Crystal & Space group & Case & Theory & Remark & Result & observed \\
\hline
Cd2CoTeO6 & P21/c & - & r²SCAN+U & - & density 7.27 g/cm³; energy above competing phases 6 meV/atom & - \\
MgTl2SiP4 & I-42m & - & G0W0@r²SCAN (with r²SCAN's spin-orbit coupling added) & - & calculated least direct gap by G0W0 with spin-orbit coupling 1.29 eV; calculated excess of the least direct gap over the band gap by G0W0 with spin-orbit coupling 0.00 eV & - \\
Nb5Pb2Te2 & I4/mmm & - & r²SCAN+rVV10 & - & bulk modulus 57 GPa & - \\
Pd3CuIn4 & Im-3m & - & r²SCAN+rVV10 & - & density 10.27 g/cm³; energy above competing phases 73 meV/atom; cohesive energy 3.91 eV/atom; states at Fermi level 0.25 per eV per atom & - \\
orthorhombic Ba2SiO4 & Pnma & (001) surface & r2SCAN meta-GGA & - & semilocal ionisation energy 4.34 eV; semilocal electron affinity -1.06 eV & - \\
BiIn3Se6 (bismuth indium selenide) & C2/m, #12 & - & r²SCAN+rVV10 & - & net magnetic moment 0.00 μB per atom & - \\
intermetallic Hf4MnOs2Ir & P4/mmm, #123 & - & r2SCAN meta-GGA & - & bulk modulus 218 GPa & - \\
Eu3Al2Si3O12 & Ia-3d, #230 & - & r2SCAN meta-GGA & - & bulk modulus 165 GPa & - \\
LiCoO2 & Fd-3m & - & r2SCAN meta-GGA & - & volume 7.9 Å³ per atom & LiCoO2 (R-3m): volume 8.06 Å³/atom (diffraction) \\
δ-Ga2O3 & - & - & r2SCAN meta-GGA & - & hole self-trapping energy 0.73 eV; depth of the self-trapped hole's level 2.23 eV & - \\
YAgTe2 (yttrium silver telluride) & P-421m, #113 & (102) surface & r²SCAN+rVV10 & - & surface energy 0.58 J/m² & - \\
Si3N4 & C2/m, #12 & - & DFT (PBEsol) & - & bulk modulus 171 GPa & Si3N4 (β, P63/m): bulk modulus 236 GPa \\
Li3InO3 & R-3 & - & an optimally tuned hybrid (PBE-based) & - & tuned share of exact exchange at short range 27.3 %; spread of the Wannier function that it's tuned on 0.99 Å² & - \\
Ti14Nb5O4N17 & P-1 & - & r2SCAN meta-GGA & - & net magnetic moment 0.00 μB per atom & - \\
NdSmO2Br2 & Pmma, #51 & - & r²SCANh & 4f levels left out & calculated band gap 5.68 eV & - \\
Pr3Nd2Pt2Bi & Pna21 & - & r2SCAN meta-GGA & 4f moments left out & net magnetic moment 0.00 μB per atom & - \\
fcc Ca & Fm-3m, #225 & (111) surface & r²SCAN+rVV10 & - & surface energy 0.57 J/m² & - \\
NaSr2(O2)3 & P42/mnm, #136 & - & r2SCAN meta-GGA & - & density 3.68 g/cm³; energy above competing phases 95 meV/atom; cohesive energy 4.00 eV/atom; states at Fermi level 0.31 per eV per atom & - \\
LiFeAs2O7 & C2, #5 & element: O, face: (1 3 2) & r²SCAN+U & - & energy of a vacancy of O in a face 0.77 eV & - \\
Os2ZrSi (osmium zirconium silicide) & Fm-3m, #225 & - & r2SCAN meta-GGA & - & volume 15.1 Å³ per atom & - \\
Ca5LaCoGe5 (calcium lanthanum cobalt germanide) & P21/m, #11 & - & r2SCAN meta-GGA & - & density 4.17 g/cm³; energy above competing phases 120 meV/atom; cohesive energy 3.83 eV/atom; states at Fermi level 0.09 per eV per atom & - \\
Co2NiGe3 (cobalt nickel germanide) & Cmmm, #65 & (201) surface & r2SCAN meta-GGA & - & surface energy 1.45 J/m² & - \\
Zn2GeO4 & R-3, #148 & - & r2SCAN meta-GGA & - & shear modulus 30 GPa; Young's modulus 83 GPa & - \\
Cs2Sb3As3Te & P-1, #2 & - & r²SCAN+rVV10 & - & calculated band gap 1.32 eV & - \\
chalcopyrite CuGaSe2 & I-42d & - & r2SCAN meta-GGA & - & volume 21.8 Å³ per atom & volume 21.76 Å³/atom (293 K, diffraction) \\
RbScTe2 & R-3m & - & r²SCAN+rVV10 & - & volume 33.6 Å³ per atom & - \\
AgInSnSe2S2 & Imma, #74 & (103) surface & r²SCAN+rVV10 & may be polar & surface energy 0.58 J/m² & - \\
Ga2SiO5 & Pnma & - & HSE06 hybrid DFT & - & volume 11.3 Å³ per atom & - \\
CoGe2 (cobalt germanide) & I4/mcm, #140 & (110) surface & r2SCAN meta-GGA & - & work function 4.78 eV & - \\
ZrOSe & P213, #198 & (111) surface & r²SCAN+rVV10 & - & surface energy 0.93 J/m² & - \\
Pt2GeSi & Pmc21 & - & r2SCAN meta-GGA & - & density 12.91 g/cm³; cohesive energy 5.54 eV/atom; states at Fermi level 0.22 per eV per atom & - \\
Ba4Nd4Cd4HF & I-4, #82 & - & r²SCAN+rVV10 & 4f moments left out; the magnetic order is undecided & net magnetic moment 0.08 μB per atom & - \\